First-principles data

TaRhSn (space group F-43m) / DFT (LDA) / volume 18.7 Å³ per atom
SrGa2Al4 (space group Cmmm) / hybrid DFT (HSE06) / volume 20.0 Å³ per atom
CdK2SiTe4 (space group I-42m) / BEEF-vdW / volume 35.3 Å³ per atom
ordered Cd0.5Hg0.5S (space group Pmc21) / DFT (r2SCAN) / volume 25.7 Å³ per atom
Zn4Cd3Se7 (space group R3m), +2% biaxial strain in the (0001) plane / r2SCAN+D4 / volume 25.6 Å³ per atom
TiO2 (titanium dioxide) (space group Pna21), -1% uniaxial strain along [010] / GFN1-xTB (tight binding) / volume 21.2 Å³ per atom; vs lab value: unstrained TiO2 (P42/mnm): volume = 10.39 Å³/atom (diffraction)
Al2TeSe4 (space group I4/m), +2% biaxial strain in the (001) plane / DFT (LDA) / volume 24.9 Å³ per atom
La2AgCu (space group P4/mmm) / DFT (r2SCAN) / volume 25.9 Å³ per atom